DFT results

Li2RhPtGa4 in R-3m, neutral Rh-on-Li antisite, 32 atoms/cell; r2SCAN+rVV10; density of states within about 0.4 eV of the Fermi energy 0.299 states/eV per atom
HfTiO4 in Pmn21; DFT-PBE (remark: doubtful: it includes the strain energy of another functional's geometry); enthalpy of formation -3.22 eV/atom [experiment: HfTiO4 (orthorhombic alpha-PbO2 type, disordered, Pbcn): formation enthalpy = -2034 kJ/mol (powder, 298 K, oxide-melt solution calorimetry with tabulated oxide enthalpies)]
Al2Ga2TeSeS2, two-dimensional structure; DFT-PBEsol; average in-plane Young's modulus of the sheet 69.00 N/m; mixing enthalpy ΔH_mix with respect to Ga4TeSeS2 and Al4TeSeS2 in the same 2D structure -20.18 meV per atom
WMoSeTe3 in P3m1, neutral Te vacancy (site 3 of 3), 24-atom supercell, elemental reference states; DFT-PBE (remark: doubtful: it includes the strain energy of another functional's geometry); defect formation enthalpy ΔHf 2.03 eV
Zn3CdSe2S2 in Pm; PET-OMat-S (machine-learned potential); volume per atom 23.3 Å³/atom
Ru2SnSeS2 in Pc, (0 1 0)-oriented surface, 18.1-Å-thick slab; DFT (LDA); work function φ 4.42 eV
B1 YN, (0 0 1)-oriented surface, 12.1-Å-thick slab; DFT-PBEsol; surface energy 1.12 J m⁻²
In3PAs2 in Imm2; DFT-PBE (remark: doubtful: it includes the strain energy of another functional's geometry); enthalpy of formation -0.22 eV/atom
HfTe2, neutral Hf vacancy in a sheet, 36 atoms/cell; DFT-PBEsol; work function φ 5.16 eV
BaSr3F8 in Pm-3m; DFT-PBEsol; volume per atom 16.8 Å³/atom
L12 Pd3Fe in Pm-3m, (1 1 1)-oriented surface, 6.7-Å-thick slab; DFT-PBE; work function φ 4.96 eV
Li4GeO4 in Cmcm, Sb incorporated on the Ge sublattice, 1 out of 4; DFT-PBEsol; lattice constant a 7.985 Å; b lattice parameter 7.308 Å; lattice parameter c 6.085 Å; average distance from the dopant site to its 4 nearest neighbors 1.986 Å; relative change in mean atomic volume 3.031 %
NbVO5 in Cm, (0 1 0)-oriented surface, 5.6-Å-thick slab; MACE-MPA-0 (machine-learned potential); surface energy 0.42 J m⁻²
Al5InAs6 in P31m; DFT-PBEsol; D_calc 4.085 g/cm3; average nearest-neighbor distance 2.469 Å; lattice constant a 7.018 Å; lattice parameter c 6.663 Å; average distance between In and its 4 nearest neighbours 2.622 Å; average distance between Al and its 4 nearest neighbours 2.462 Å
MgCdS2 in Cm; DFT-PBEsol; calculated band-gap energy 1.90 eV
Hf3Ta3BC5 in P1; DFT-PBE; density of states within about 0.4 eV of the Fermi energy 0.259 states/eV per atom